DFT results

With r²SCAN, we obtain for the (010) surface of BaSc2(SeO3)4 (space group P-1) (remark: may be polar) an E_surf of 0.5 J m⁻².
With r²SCAN+rVV10, we obtain for Sn8TiHg7Ag16Se8S24 (space group Cm) (remark: the magnetic order is undecided) a net magnetic moment μ of 0.0 μ_B/atom.
Calculations on TaScN2 (space group P63/mmc) with HSE06 yield a volume per atom of 11 Å3/atom.
Calculations on delta-gadolinium pyrosilicate (space group Pnma) with r²SCAN yield a volume per atom of 13 Å3/atom. In experiments on Gd2Si2O7 (P-1), the volume is 12.29 Å³/atom (diffraction).